{"compound": "PtNiSi2", "space_group": "P21", "system": "+1% biaxial strain in the (001) plane", "method": "GGA-PBEsol", "remark": "doubtful", "total energy per atom referenced to zero strain [meV atom⁻¹]": 1.667}
{"compound": "Ba2H3NO6", "space_group": "P-62m, no. 189", "method": "GGA-PBEsol", "mean atomic volume [A^3/atom]": 13.0, "experiment": "volume 13.09 Å³/atom (150 K, diffraction)"}
{"compound": "W2MnSi", "space_group": "Fm-3m, no. 225", "method": "LAK", "remark": "not the ground state", "average DOS within approximately ±0.2 eV of the Fermi level [states/eV per atom]": 0.493, "mean Fermi speed [10⁵ m/s]": 6.114, "spin polarization ratio near the Fermi energy [%]": 20.99, "maximum local spin moment [μB]": 2.717}
{"compound": "MgHgPb3Te5", "space_group": "R3m, no. 160", "system": "uniaxial strain ∥ [0001]: +0.8%", "method": "GGA-PBE", "computed bandgap energy [eV]": 0.00}
{"compound": "SnZrBa2O6", "space_group": "Fm-3m, no. 225", "system": "(001) in-plane biaxial strain of +2%, no out-of-plane cell relaxation", "method": "PET-OMat-S (machine-learned potential)", "total energy per atom referenced to zero strain [meV atom⁻¹]": 11.98, "average in-plane normal stress (+ tensile, − compressive) [GPa]": 6.042}
{"compound": "Sn3S2Se", "space_group": "C2/m, no. 12", "system": "uniaxial strain ∥ [001]: +2%", "method": "rev-vdW-DF2", "unit cell dimension a [angstrom]": 11.60, "unit-cell parameter b [angstrom]": 4.100, "lattice constant c [angstrom]": 12.74, "theoretical density [g/cm^3]": 5.471, "mean nearest-neighbour (NN) spacing [angstrom]": 2.649, "smallest first-neighbour distance of selenium [angstrom]": 2.740}
{"compound": "Pb2TiRuO6", "space_group": "I4/m", "method": "GGA-PBEsol", "net spin moment [μ_B/atom]": 0.20}
{"compound": "PtK2Cl4", "space_group": "P4/mmm, no. 123", "method": "HSE06@PBE", "computed bandgap energy [eV]": 3.38}
{"compound": "WO3", "space_group": "Pm-3m, no. 221", "system": "(001) plane strained biaxially by -0.5%", "method": "rSCAN", "total energy per atom referenced to zero strain [meV atom⁻¹]": 1.803, "average in-plane normal stress (+ tensile, − compressive) [GPa]": -3.649}
{"compound": "SbNbP2Cl2", "space_group": "P-6m2, no. 187", "system": "under 1 GPa", "method": "PBE+D3(BJ)", "relative volume change [%]": -2.998}
{"compound": "Pd3Rb2Se4", "space_group": "Fddd, no. 70", "system": "(001) plane strained biaxially by -1.5%", "method": "GGA-PBEsol", "distance from Se to its farthest first-shell neighbor [angstrom]": 2.457, "perpendicular strain ε_⊥ along the (001) normal [%]": 1.489}
{"compound": "Pb2MoWO8", "space_group": "I-4", "system": "-3% uniaxial strain along [110]", "method": "HSE06@PBE", "computed lowest direct band-gap energy E_dir [eV]": 4.050}
{"compound": "HfZr3S8", "space_group": "P-43m", "method": "GGA-PBE", "remark": "doubtful: it includes the strain energy of another functional's geometry", "formation energy per atom [eV atom⁻¹]": -1.35}
{"compound": "MoTi", "space_group": "R-3m, no. 166", "method": "r²SCAN", "mean atomic volume [A^3/atom]": 16.1}
{"compound": "Li6O2ClBr", "space_group": "P4/mmm, no. 123", "method": "GGA-PBE", "unit cell dimension a [angstrom]": 3.936, "lattice constant c [angstrom]": 7.876, "theoretical density [g/cm^3]": 2.572, "mean nearest-neighbour (NN) spacing [angstrom]": 2.120, "smallest first-neighbour distance of lithium [angstrom]": 1.931, "distance from Li to its farthest first-shell neighbor [angstrom]": 2.007}
{"compound": "TiSrO3", "space_group": "P4/mbm, no. 127", "method": "GGA-PBE", "mean atomic volume [A^3/atom]": 12.2, "experiment": "TiSrO3 (Pm-3m): volume 11.91 Å³/atom (diffraction)"}
{"compound": "AlN", "space_group": "P6_3/mmc, no. 194", "system": "uniaxial strain ∥ [11-20]: +0.75%", "method": "GW (G0W0 from PBE)", "computed lowest direct band-gap energy E_dir [eV]": 6.639, "experiment": "AlN (F-43m): smallest direct gap 5.93 eV (film, spectroscopic ellipsometry)"}
{"compound": "fluorite-type Ga2Pt", "system": "cell parameters taken from PtAl2", "method": "GGA-PBEsol", "average DOS within approximately ±0.2 eV of the Fermi level [states/eV per atom]": 0.370, "mean Fermi speed [10⁵ m/s]": 10.81, "polycrystalline shear modulus in the Voigt-Reuss-Hill approximation [GPa]": 22.32, "aggregate Young's modulus Y (VRH) [GPa]": 63.57, "elastic tensor component C11 [GPa]": 159.9, "elastic tensor component C12 [GPa]": 128.9}
{"compound": "ZnHg2Cd2Te5", "space_group": "R3m, no. 160", "method": "GGA-PBEsol", "mean atomic volume [A^3/atom]": 33.1}
{"compound": "NbWS3Se", "space_group": "P3m1", "system": "+2% uniaxial strain along [11-20]", "method": "optB86b-vdW", "average DOS within approximately ±0.2 eV of the Fermi level [states/eV per atom]": 0.455}
{"compound": "LaH2F", "space_group": "P6/mmm", "system": "+1.6% uniaxial strain along [11-20]", "method": "LDA", "mean atomic volume [A^3/atom]": 16.9}
{"compound": "Ni7V6Si16", "space_group": "Fm-3m, no. 225", "method": "GGA-PBE", "maximum local spin moment [μB]": 0.000}
{"compound": "HfMg4SiO8", "space_group": "F-43m, no. 216", "method": "MACE-MPA-0 (machine-learned potential)", "polycrystalline shear modulus in the Voigt-Reuss-Hill approximation [GPa]": 68.63, "aggregate Young's modulus Y (VRH) [GPa]": 178.6, "elastic tensor component C11 [GPa]": 224.4, "elastic tensor component C12 [GPa]": 112.0, "elastic tensor component C44 [GPa]": 78.41, "isotropic Poisson ratio (VRH)": 0.301}
{"compound": "Mo2S3Te", "space_group": "Ima2, no. 46", "method": "MACE-MPA-0 (machine-learned potential)", "mean atomic volume [A^3/atom]": 20.3}